- AlF6Rb3 in I4/mmm, #139: evGW0@PBEsol theoretical band-gap energy 9.77 eV
- CoGeZr in Pnma, #62, ε_[010] = -1%, uniaxial: HSE06 theoretical band-gap energy 0.00 eV
- SrAuAg in C2/m: OFR2 theoretical band-gap energy 0.00 eV
- Co6Ga5Ge in Cmmm, #65, ferromagnetic configuration: r2SCAN theoretical band-gap energy 0.00 eV
- Al9In3N2 in P-3m1: HISS theoretical band-gap energy 0.00 eV
- 1T-Se2Ta: HSE06+D3(BJ) theoretical band-gap energy 0.00 eV; vs observed: Se2Ta (2H, P63/mmc): band gap = 0 eV (a metal, no gap)
- Cu2ZnSiSSe3 in P1: HSE06 theoretical band-gap energy 2.21 eV
- In5Te6 in C2/m, #12: HSE12s theoretical band-gap energy 0.00 eV
- fergusonite NbO4Y, +3.38% [100]/[010] shear strain: LDA theoretical band-gap energy 3.60 eV; vs observed: unstrained NbO4Y (C2/c): band gap = 4.4 eV (transmittance)
- NiPdSn4 in P4/mmm, #123: rSCAN theoretical band-gap energy 0.00 eV
- OSeSn in P31, #144, ε_biax = +0.5% in the (0001) plane: LDA theoretical band-gap energy 0.95 eV
- Pt6GeSi2 in Fmmm, +1.6% biaxial strain in the (001) plane: LDA theoretical band-gap energy 0.00 eV
- SnSr3Te4 in Pmm2, #25, ε_[001] = +1%, uniaxial: HSE06 theoretical band-gap energy 1.30 eV
- YBO2Se in Cmc21, -1.2% uniaxial strain along [010]: B1WC theoretical band-gap energy 3.34 eV; vs observed: unstrained YBO2Se (Cmc21): band gap = 3.45 eV (optical)
- N2O6Zn in Pa-3, #205, ε_[110] = -1.6%, uniaxial: PBEsol theoretical band-gap energy 3.33 eV
- As2NbTa in Imm2, #44: HSE06 theoretical band-gap energy 0.00 eV
- C10H16N2S2 in P-1, #2, at 1 GPa: HSE06+D3 theoretical band-gap energy 3.46 eV
- SrFeBi2O6 in R3, +1% uniaxial strain along [0001]: r2SCAN theoretical band-gap energy 0.00 eV
- C6H9N3S2 in P21, #4: HSE06+D3(BJ) theoretical band-gap energy 2.62 eV
- AsGa2In3P4 in I-4m2, #119: HSE06 theoretical band-gap energy 1.43 eV
- EuNiSn3 in I4mm, -1.6% biaxial strain in the (001) plane: PBEsol theoretical band-gap energy 0.00 eV
- La2NiO6Ti in R-3, #148: HSEsol (remark: not the ground state) theoretical band-gap energy 4.15 eV
- CoHf3SSeTi3 in P-6, #174, ε_biax = -0.8% in the (0001) plane: HISS+SOC theoretical band-gap energy 0.00 eV
- Y2NiZnO6 in R-3, on the lattice of Y2PdZnO6: HSE06 theoretical band-gap energy 2.46 eV
- B2Ni4PdPt in Amm2, #38, ε_biax = -0.8% in the (001) plane: r2SCAN+rVV10 theoretical band-gap energy 0.00 eV
- C16H10ZnN4O2 in P-1, #2: r2SCAN+D3(BJ) (remark: doubtful: it relaxed to a cell whose proportions differ from the given one's by over 8%) theoretical band-gap energy 2.63 eV
- AlF6K3 in I4/m, #87: evGW@r2SCAN theoretical band-gap energy 11.90 eV
- Pt3Se8Ta in C2/m, #12, ε_[001] = +0.8%, uniaxial: r2SCAN theoretical band-gap energy 0.00 eV
- As2In3Sb in P-3m1, #164: HSE06 theoretical band-gap energy 0.00 eV
- Ag2In2STe3 in C2, #5: HSE06 theoretical band-gap energy 1.03 eV
- Sn3GaN in Cmcm: HSE12s theoretical band-gap energy 0.00 eV
- GeMg2O6Sn3 in Cm, #8: HSE06 theoretical band-gap energy 2.10 eV